DFT results

Mg-Au-Ga compound MgAu2Ga (P63/mmc) | DFT-HSE06 | calculated band gap 0.00 eV
ordered ScIn0.8Ga0.2 (P4/mmm) | HSEsol | calculated band gap 0.00 eV
Zr4RuOs3Fe4Sn4 (P-43m) | HISS | calculated band gap 1.79 eV
In3PAs2 (Imm2) | DFT-HSE06 | calculated band gap 0.69 eV; vs measured: In3PAs2 (alloy, F-43m): band gap = 0.7 eV (0 K, transmission edge and photoluminescence)
CsBeCl3 (C2/m), (110) surface, 20.9 Å film | HSE12 | calculated band gap 6.91 eV
HfVAu4 (P4/mmm) | DFT-HSE06 | calculated band gap 0.00 eV
ScCuSSe (C2/m), (110) surface, 10.7 Å film | DFT-HSE06 | calculated band gap 2.22 eV
Ti-Au-Al compound Ti5Au2Al (I4/mmm), (100) slab, film thickness 4.0 Å | HSEsol | calculated band gap 0.00 eV
rubidium silver sulfide RbAgS3 (C2/c), (001) slab, film thickness 7.0 Å | DFT-r2SCAN | calculated band gap 1.80 eV
Sr-Li-Pd compound Sr3LiPd3 (Cmcm) | DFT-PBEsol | calculated band gap 0.00 eV
MgZn2-type Cd2Ca, (10-10) slab, film thickness 5.1 Å | v2-sregTM | calculated band gap 0.00 eV
VZn5Pt3 (Imm2) | DFT-PBEsol | calculated band gap 0.00 eV
palladium silver fluoride PdAgF4, slab model of the (100) surface, film thickness ca. 11 Å, Miller indices {110} in the underlying tetragonal lattice, Cl substitution at the outermost F positions | HSE03 | calculated band gap 0.00 eV
Ti-Fe-Pt compound Ti2FePt (P4/mmm), (110) slab, film thickness 6.0 Å | DFT-HSE06 | calculated band gap 0.00 eV
silver copper fluoride AgCuF6 (R-3) | DFT-PBEsol (remark: doubtful) | calculated band gap 0.16 eV
Sc-Ir-Ag compound Sc4Ir3Ag (R-3m) | DFT-HSE06 | calculated band gap 0.00 eV
Mg-Ag-Cu compound MgAg2Cu (Fmmm) | DFT (LDA) | calculated band gap 0.00 eV
titanium tin antimonide Ti6SnSb2, slab model of the (10-10) surface, approximately 12 Å thick, indexed in the ordered unit cell, with Ta on the outermost Ti sites | PBEsol+DMFT | calculated band gap 0.00 eV
calcium tin telluride CaSn2Te3 (Immm) | DFT-HSE06 | calculated band gap 0.93 eV
Ta-Co-Al compound TaCo6Al5 (Cmmm) | DFT-r2SCAN | calculated band gap 0.00 eV
BaCuSnSb (Cmcm), (100) surface, 11.8 Å film | HISS | calculated band gap 0.00 eV
Ag-Cu-Al compound Ag3Cu2Al2 (R3m), (11-20) slab, film thickness 4.2 Å | r2SCAN+SOC | calculated band gap 0.00 eV
TiWO3 (C2/m) | SCAN+rVV10 | calculated band gap 0.00 eV
ordered CaPtSi0.25Ge0.75 (R3) | DFT-PBEsol | calculated band gap 0.00 eV